Experimentally, BeTe (F-43m) at ambient pressure has a density of 5.09 g/cm³. Experimentally, BeTe (zincblende (sphalerite type), F-43m) at ambient pressure has a = 5.62 Å. At the DFT-PBEsol level, BeTe (F-43m) (at 4 GPa) shows a lattice constant a of 5.503 Å, a density of 5.445 g/cm³, a mean distance to the nearest neighbour of 2.383 Å, a shortest distance from Be to its first shell of neighbours of 2.383 Å, a longest distance from Be to its first shell of neighbours of 2.383 Å and a change in volume of -5.725 %.

As measured, SrTe (Fm-3m) has a = 6.65 Å (rock salt) and a density of 4.83 g/cm³ (rock-salt). According to DFT-PBEsol, rock-salt SrTe (Fm-3m) has a lattice constant a of 6.614 Å, a density of 4.940 g/cm³, a mean distance to the nearest neighbour of 3.307 Å, a shortest distance from Te to its first shell of neighbours of 3.307 Å and a longest distance from Te to its first shell of neighbours of 3.307 Å.

Experiment gives SrCl2 (Fm-3m) a = 6.994 Å (cubic) and a density of 3.05 g/cm³ (given as specific gravity). At the DFT-PBEsol level, fluorite-type SrCl2 shows a lattice constant a of 6.916 Å, a density of 3.182 g/cm³, a mean distance to the nearest neighbour of 2.995 Å and a mean distance from Sr to its 8 nearest neighbours of 2.995 Å.

Experiment gives BaPd2As2 (I4/mmm) a = 4.486, c = 10.315 Å (high-temperature form, ThCr2Si2 type). According to DFT-PBEsol, ThCr2Si2-type BaPd2As2 (I4/mmm) has a lattice constant a of 4.445 Å, a lattice constant c of 10.41 Å, a density of 8.071 g/cm³ and a mean distance to the nearest neighbour of 2.724 Å.

Experiment gives SrO (Fm-3m) at ambient pressure a = 4.931 Å (diffraction). Experiment gives SrO (cubic, Fm-3m) at ambient pressure a density of 4.99 g/cm³ (single crystal, 300 K). According to DFT-PBEsol, rock-salt SrO (#225) (under an applied pressure of 12 GPa) has a lattice constant a of 4.963 Å, a density of 5.629 g/cm³, a mean distance to the nearest neighbour of 2.482 Å, a shortest distance from O to its first shell of neighbours of 2.482 Å, a longest distance from O to its first shell of neighbours of 2.482 Å and a change in volume of -9.649 %.

Experimentally, NaNO3 (R-3c) has a = 5.07, c = 16.82 Å (calcite type, 298 K) and a density of 2.257 g/cm³ (G0_1 type). According to DFT-r2SCAN, nitratine (NaNO3) (R-3c) has a lattice constant a of 5.066 Å, a density of 2.345 g/cm³ and a mean distance to the nearest neighbour of 1.480 Å.

When NaN3 (R-3m) is measured, a = 3.637, c = 15.209 Å (CsCl2I type) and the density is 1.846 g/cm³ (F5_1, trigonal). According to DFT-r2SCAN, rhombohedral NaN3 (#166) has a lattice constant a of 3.589 Å, a lattice constant c of 15.26 Å, a density of 1.902 g/cm³ and a mean distance to the nearest neighbour of 1.505 Å.

When unstrained LuAuGe (P63mc) is measured, a = 4.378, c = 7.114 Å (diffraction). According to DFT-PBEsol, hexagonal LuAuGe (#186) (+1.5% equibiaxial strain in (0001)) has a lattice constant a of 4.447 Å, a lattice constant c of 6.944 Å, a density of 12.42 g/cm³, a mean distance to the nearest neighbour of 2.736 Å, a shortest distance from Au to its first shell of neighbours of 2.647 Å and a longest distance from Au to its first shell of neighbours of 2.915 Å.

Experiment gives MgPd (Pm-3m) a = 3.16 Å (diffraction). According to DFT-PBEsol, CsCl-type MgPd (Pm-3m) has a lattice constant a of 3.141 Å, a density of 7.005 g/cm³ and a mean distance to the nearest neighbour of 2.720 Å.

As measured, InI (Cmcm) has a = 4.763, b = 12.781, c = 4.909 Å (diffraction, on the paper's own axes). As measured, InI (orthorhombic, Cmcm) at ambient pressure has a density of 5.31 g/cm³ (298 K). According to DFT-PBEsol, orthorhombic InI (#63) (under an applied pressure of 3 GPa) has a lattice constant a of 4.602 Å, a lattice constant b of 12.04 Å, a lattice constant c of 4.505 Å, a density of 6.432 g/cm³, a mean distance to the nearest neighbour of 3.136 Å and a shortest distance from I to its first shell of neighbours of 3.136 Å.

In the lab, LiAl3 (Pm-3m) shows a = 4.01 Å (δ' (L12)). According to DFT-PBEsol, L12 LiAl3 has a lattice constant a of 3.997 Å, a density of 2.285 g/cm³, a mean distance to the nearest neighbour of 2.826 Å and a mean distance from Li to its 12 nearest neighbours of 2.826 Å.

In experiments on Nb2CP (P63/mmc), a = 3.28, c = 11.5 Å and the density is 7.09 g/cm³ (theoretical density from lattice parameters). According to DFT-PBEsol, Nb2CP MAX phase has a lattice constant a of 3.266 Å, a lattice constant c of 11.54 Å, a density of 7.126 g/cm³ and a mean distance to the nearest neighbour of 2.297 Å.

In the lab, PbSe (Fm-3m) shows a = 6.124 Å (halite, 298 K) and a density of 8.26 g/cm³ (rock salt). At the DFT-PBEsol level, rock-salt PbSe shows a lattice constant a of 6.102 Å, a density of 8.367 g/cm³ and a mean distance to the nearest neighbour of 3.051 Å.

Experiment gives NaYS2 (R-3m) a = 3.96 Å (X-ray diffraction). At the DFT-PBEsol level, rhombohedral NaYS2 (#166) shows a lattice constant a of 3.935 Å, a lattice constant c of 19.76 Å, a density of 3.309 g/cm³, a mean distance to the nearest neighbour of 2.765 Å and a mean distance from Y to its 6 nearest neighbours of 2.722 Å.

According to DFT-PBEsol, tetragonal RhPtNiAl3 (#99) has a lattice constant a of 2.935 Å, a lattice constant c of 9.108 Å, a density of 9.261 g/cm³ and a mean distance to the nearest neighbour of 2.542 Å.

When LaC2 (CaC2 type, I4/mmm) at ambient pressure is measured, the density is 5290 kg/m³. When LaC2 (body-centred tetragonal, I4/mmm) at ambient pressure is measured, a = 3.94, c = 6.572 Å. According to DFT-PBEsol, α-LaC2 (under an applied pressure of 12 GPa) has a lattice constant a of 3.746 Å, a lattice constant c of 6.388 Å, a density of 6.036 g/cm³, a mean distance to the nearest neighbour of 1.709 Å, a shortest distance from C to its first shell of neighbours of 1.290 Å and a longest distance from C to its first shell of neighbours of 1.290 Å.

Experiment gives BaF2 (Fm-3m) at ambient pressure a density of 4.89 g/cm³ (printed as specific gravity). Experiment gives BaF2 (cF12, Fm-3m) at ambient pressure a = 6.2 Å. At the DFT-PBEsol level, frankdicksonite (BaF2) (under an applied pressure of 8 GPa) shows a lattice constant a of 5.929 Å, a density of 5.589 g/cm³, a mean distance to the nearest neighbour of 2.567 Å, a shortest distance from Ba to its first shell of neighbours of 2.567 Å, a longest distance from Ba to its first shell of neighbours of 2.567 Å and a change in volume of -9.572 %.

In the lab, TiH2 (tetragonal, I4/mmm) at ambient pressure shows a density of 3.9 g/cm³. In the lab, TiH2 (ε, face-centred tetragonal, I4/mmm) at ambient pressure shows a = 4.44 Å (face-centred tetragonal cell, cathodically formed hydride layer). According to DFT-PBEsol, ε-TiH2 (under an applied pressure of 9 GPa) has a lattice constant a of 3.138 Å, a lattice constant c of 4.015 Å, a density of 4.191 g/cm³, a mean distance to the nearest neighbour of 1.863 Å, a shortest distance from H to its first shell of neighbours of 1.863 Å and a longest distance from H to its first shell of neighbours of 2.219 Å.

When Na2Se (Fm-3m) is measured, a = 6.823 Å (antifluorite) and the density is 2.62 g/cm³ (298 K). According to DFT-PBEsol, antifluorite Na2Se has a lattice constant a of 6.771 Å, a density of 2.674 g/cm³, a mean distance to the nearest neighbour of 2.932 Å and a mean distance from Na to its 4 nearest neighbours of 2.932 Å.

In the lab, Li3Ga2 (R-3m) shows a = 4.367, c = 13.896 Å (diffraction). According to DFT-PBEsol, Li3Ga2 (R-3m) has a lattice constant a of 4.306 Å, a lattice constant c of 13.68 Å, a density of 3.634 g/cm³, a mean distance to the nearest neighbour of 2.638 Å, a shortest distance from Li to its first shell of neighbours of 2.630 Å and a longest distance from Li to its first shell of neighbours of 3.147 Å.

In experiments on Cd (hcp, P63/mmc) at ambient pressure, a = 2.98, c = 5.62 Å (298 K) and the density is 8.69 g/cm³ (293 K). At the DFT-r2SCAN level, hcp Cd (under an applied pressure of 2 GPa) shows a lattice constant a of 2.941 Å, a lattice constant c of 5.667 Å, a density of 8.793 g/cm³, a mean distance to the nearest neighbour of 2.941 Å, a shortest distance from Cd to its first shell of neighbours of 2.941 Å and a longest distance from Cd to its first shell of neighbours of 3.303 Å.

Experimentally, unstrained Mg3Sb2 (hexagonal, P-3m1) has a density of 3.99 g/cm³ (298 K). Experimentally, unstrained Mg3Sb2 (α, P-3m1) has a = 4.568, c = 7.229 Å. According to DFT-r2SCAN, trigonal Mg3Sb2 (#164) (+3% equibiaxial strain in (0001)) has a lattice constant a of 4.705 Å, a lattice constant c of 7.130 Å, a density of 3.844 g/cm³, a mean distance to the nearest neighbour of 2.934 Å, a shortest distance from Sb to its first shell of neighbours of 2.875 Å and a longest distance from Sb to its first shell of neighbours of 3.172 Å.

Experiment gives ZnSe (F-43m) at ambient pressure a density of 5.26 g/cm³ (theoretical density). Experiment gives ZnSe (zincblende, F-43m) at ambient pressure a = 5.67 Å (300 K). At the DFT-PBEsol level, sphalerite ZnSe (under an applied pressure of 1 GPa) shows a lattice constant a of 5.611 Å, a density of 5.428 g/cm³, a mean distance to the nearest neighbour of 2.430 Å, a shortest distance from Zn to its first shell of neighbours of 2.430 Å, a longest distance from Zn to its first shell of neighbours of 2.430 Å and a change in volume of -1.442 %.

In the lab, ZnAl2Se4 (I-4) shows a = 5.503, c = 10.9 Å (defect chalcopyrite, 298 K) and a density of 4.37 g/cm³ (direct experimental density, not x-ray). According to DFT-PBEsol, defect chalcopyrite ZnAl2Se4 has a lattice constant a of 5.519 Å, a lattice constant c of 10.83 Å, a density of 4.380 g/cm³ and a mean distance to the nearest neighbour of 2.414 Å.

In experiments on Pd3Sn (Pm-3m), a = 3.976 Å (diffraction). At the DFT-PBEsol level, L12 Pd3Sn shows a lattice constant a of 3.975 Å, a density of 11.58 g/cm³ and a mean distance to the nearest neighbour of 2.810 Å.

Experiment gives Cu3Al (β1, BiF3 type, Fm-3m) at ambient pressure a = 5.84 Å (listed for 300-600 C). At the DFT-r2SCAN level, beta1-Cu3Al (#225) (under an applied pressure of 20 GPa) shows a lattice constant a of 5.585 Å, a density of 8.298 g/cm³, a mean distance to the nearest neighbour of 2.418 Å, a shortest distance from Al to its first shell of neighbours of 2.418 Å, a longest distance from Al to its first shell of neighbours of 2.418 Å and a change in volume of -9.861 %.

According to DFT-PBEsol, rhombohedral AlBAs2 (#160) (-0.75% equibiaxial strain in (0001)) has a lattice constant a of 3.651 Å, a lattice constant c of 18.66 Å, a density of 4.340 g/cm³, a mean distance to the nearest neighbour of 2.175 Å, a shortest distance from B to its first shell of neighbours of 2.072 Å and a longest distance from B to its first shell of neighbours of 2.205 Å.

Experiment gives unstrained PbTiO3 (tetragonal perovskite, P4mm) a = 3.89, c = 4.13 Å (300 K, diffraction). At the DFT-PBEsol level, tetragonal PbTiO3 (P4mm) (+2.4% biaxial strain in the (001) plane) shows a lattice constant a of 3.954 Å, a mean distance to the nearest neighbour of 2.015 Å and a shortest distance from Pb to its first shell of neighbours of 2.524 Å.

When ZnS (hexagonal, P63mc) at ambient pressure is measured, a = 3.814, c = 6.258 Å. When ZnS (wurtzite 2H, P63mc) at ambient pressure is measured, the density is 4.09 g/cm³ (X-ray density). At the DFT-PBEsol level, wurtzite ZnS (under an applied pressure of 10 GPa) shows a lattice constant a of 3.652 Å, a lattice constant c of 6.022 Å, a density of 4.652 g/cm³, a mean distance to the nearest neighbour of 2.244 Å, a shortest distance from S to its first shell of neighbours of 2.244 Å and a longest distance from S to its first shell of neighbours of 2.244 Å.

Experiment gives VB2 (P6/mmm) a = 2.998 Å and a density of 5.1 g/cm³ (AlB2 type, X-ray density). At the DFT-PBEsol level, AlB2-type VB2 (#191) shows a lattice constant a of 2.982 Å, a lattice constant c of 2.987 Å, a density of 5.240 g/cm³, a mean distance to the nearest neighbour of 1.907 Å, a shortest distance from V to its first shell of neighbours of 2.279 Å and a longest distance from V to its first shell of neighbours of 2.279 Å.

In the lab, unstrained LiNbS2 (P63/mmc) shows a = 3.331, c = 12.9 Å. According to DFT-PBEsol, 2H-LiNbS2 (under uniaxial strain of -1.5% in the [0001] direction) has a lattice constant a of 3.338 Å, a lattice constant c of 12.66 Å, a density of 4.457 g/cm³, a mean distance to the nearest neighbour of 2.485 Å, a shortest distance from Nb to its first shell of neighbours of 2.475 Å and a longest distance from Nb to its first shell of neighbours of 2.475 Å.

Experiment gives Ta2C (CdI2 type (C6), P-3m1) at ambient pressure a = 3.1, c = 4.94 Å. Experiment gives Ta2C (P-3m1) at ambient pressure a density of 15.1 g/cm³ (298 K). At the DFT-PBEsol level, anti-CdI2-type Ta2C (under an applied pressure of 6 GPa) shows a lattice constant a of 3.073 Å, a lattice constant c of 4.888 Å, a density of 15.53 g/cm³, a mean distance to the nearest neighbour of 2.166 Å, a shortest distance from Ta to its first shell of neighbours of 2.166 Å and a longest distance from Ta to its first shell of neighbours of 2.166 Å.